How well do first-principles methods describe Sb(CH3)(N3)2 (P-1)?

Volume: calculated: r²SCAN+rVV10 12.47 Å³/atom | lab: 13.17 Å³/atom (173 K, diffraction)